First-principles data

CoSb<sub>2</sub> (I4/mcm) by r²SCAN => mean atomic volume 19.1 Å³/atom
TaNi<sub>2</sub> (Fd-3m) by r²SCAN => lowest ω<sub>opt</sub>(Γ) (< 0 if imaginary) 94.80 cm-1
TiTaCu (P4/nmm), at the lattice parameters of TiWCu by PBEsol => near-Fermi-level density of states (DOS, window half-width ≈ 0.2 eV) 0.862 states/eV per atom, direction-averaged ω<sub>p</sub> 5.519 eV, ab-plane unscreened plasma frequency 6.264 eV, free-carrier plasma energy in the c direction 3.594 eV, mean ρ<sub>0</sub> × λ over crystal directions 7.276 10⁻¹⁶ Ω m², in-plane ρ<sub>0</sub> × λ (⊥ c) 5.608 10⁻¹⁶ Ω m²
VCr<sub>3</sub> (Immm) by HSE06 => near-Fermi-level density of states (DOS, window half-width ≈ 0.2 eV) 0.389 states/eV per atom, mean carrier speed at the Fermi energy 6.851 10⁵ m/s, Hill shear modulus 110.4 GPa, modulus of elasticity (Hill average) 292.0 GPa, Poisson's ratio from the Hill-averaged bulk and shear moduli 0.323, speed of sound (longitudinal, polycrystalline) 7.513 km/s
Lu<sub>2</sub>BiAsO<sub>8</sub> (C2), (001) biaxial strain, ε = -2.4% by r²SCAN (remark: doubtful: two programs disagree under PBEsol) => minimum first-shell distance around As 1.689 Å
SrBiAs (Cmcm) by MS-B86bl => near-Fermi-level density of states (DOS, window half-width ≈ 0.2 eV) 0.354 states/eV per atom
Cs<sub>2</sub>Ag<sub>2</sub>HfSe<sub>2</sub>S<sub>2</sub> (C2) by r²SCAN => mean atomic volume 30.9 Å³/atom
HfZr<sub>2</sub>VN<sub>4</sub> (I4/mmm) by PBEsol+DMFT (remark: not the ground state) => highest long-lived on-site d-electron moment in the paramagnetic (PM) phase 2.087 μB, largest unscreened (instantaneous) d-shell local moment 2.490 μB
wurtzite BAs, (10-10) biaxial strain, ε = +1% by PBEsol => lowest ω<sub>opt</sub>(Γ) (< 0 if imaginary) 130.9 cm-1, mean phonon thermal conductivity κ<sub>ph</sub> at a temperature of 300 K 888.0 W m-1 K-1, κ<sub>ph</sub>(300 K) perpendicular to the c axis 956.8 W m-1 K-1, κ<sub>ph</sub> ∥ c at room temperature 750.3 W m-1 K-1, lattice thermal conductivity (κ<sub>xx</sub> + κ<sub>yy</sub> + κ<sub>zz</sub>)/3 at room temperature with one isotope per element 1007 W m-1 K-1 [measured: BAs (zincblende, F-43m): thermal conductivity 1000 W/(m K) (single crystal, grown by CVT with NH4I); unstrained BAs (F-43m): thermal conductivity 1160 W/(m K) (295 K, time-domain thermoreflectance); unstrained BAs (zincblende, F-43m): thermal conductivity 1200 W/(m K) (single crystal, two-step CVT growth)]
Cs<sub>2</sub>Na<sub>2</sub>TiTe<sub>4</sub> (C222) by r²SCAN (remark: doubtful) => effective mass of electrons 4.91 mₑ
Ti<sub>2</sub>V<sub>3</sub>S<sub>4</sub>Se<sub>6</sub> (P3m1), at the lattice parameters of Ti<sub>2</sub>Sn<sub>3</sub>S<sub>4</sub>Se<sub>6</sub> by rVV10 => average distance from each atom to its closest neighbor 2.551 Å, average distance from the V site to its 6 nearest neighbors 2.561 Å
Hf<sub>2</sub>S (P6<sub>3</sub>/mmc), [11-20] axis strained by +2.4%, remaining dimensions unchanged by r²SCAN => near-Fermi-level density of states (DOS, window half-width ≈ 0.2 eV) 0.403 states/eV per atom, σ<sub>uniaxial</sub> (tensile > 0) 4.808 GPa
ordered AlP<sub>0.8</sub>As<sub>0.2</sub> (I-4), at 2 GPa by LDA => mean atomic volume 20.1 Å³/atom
K<sub>2</sub>NaCuF<sub>6</sub> elpasolite by HSE06 => magnetic moment 0.20 μB/atom
KAgO2 (C2/c), +0.5% biaxial strain in the (001) plane by r2SCAN+D4 => mean atomic volume 19.5 Å³/atom
Li<sub>2</sub>SnMg<sub>2</sub>Te<sub>4</sub> (C2/m) by r²SCAN => lowest ω<sub>opt</sub>(Γ) (< 0 if imaginary) 22.13 cm-1